DFT results

MACE-MPA-0 (machine-learned potential) predicts that CoPtCu₁₀ (C2/m) (at 1.5 GPa) has an atomic volume of 12.2 Å3/atom.
In the lab, TaPt2 (Cmcm) at ambient pressure shows a volume of 15.90 Å³/atom (diffraction). r2SCAN-L gives TaPt₂ (Immm) (at 3 GPa) an atomic volume of 15.9 Å3/atom.
HSE06 hybrid DFT gives Sc₄PSe₃ (Pm3̄m) (-1% biaxial strain in the (111) plane) an atomic volume of 19.5 Å3/atom.
AM05 gives Co₅Ni (P4/mmm) an atomic volume of 10.3 Å3/atom.
DFT (PBEsol) predicts that ScInSb₂Te₆ (Imm2) has an atomic volume of 30.3 Å3/atom.
MACE-MPA-0 (machine-learned potential) gives MgLa₂SnO₆ (R3̄) an atomic volume of 13.1 Å3/atom.
SCAN predicts that HfZrMoZn (P4mm) has an atomic volume of 18.1 Å3/atom.
HSE06 hybrid DFT predicts that PbSWO₆ (P3) has an atomic volume of 15.2 Å3/atom.